{"formula": "orthorhombic InGaS3", "sg": "No. 36", "xc": "rev-vdW-DF2", "volume [Å³/atom]": 22.5}
{"formula": "hexagonal TaZn3", "sg": "No. 194", "xc": "PBEsol", "volume [Å³/atom]": 14.5}
{"formula": "cubic LiTaCoAl", "sg": "No. 216", "xc": "HSE06", "volume [Å³/atom]": 12.7}
{"formula": "SrCaMg4Al4N8", "sg": "P1", "xc": "PET-OMAD-S (machine-learned potential)", "volume [Å³/atom]": 12.2}
{"formula": "AgSb3Te4", "sg": "I4/mmm", "xc": "r2SCAN", "volume [Å³/atom]": 29.8}
{"formula": "monoclinic Fr8Hg2As3P", "sg": "No. 6", "xc": "r2SCAN", "volume [Å³/atom]": 49.5}
{"formula": "ScTi3Ni8", "sg": "R3m", "xc": "SevenNet-l3i5 (machine-learned potential)", "volume [Å³/atom]": 12.7}
{"formula": "K2OsBr6", "sg": "C2/m", "experiment": "K2OsBr6 (Fm-3m): volume = 30.35 Å³/atom (diffraction)", "xc": "PBEsol", "volume [Å³/atom]": 29.5}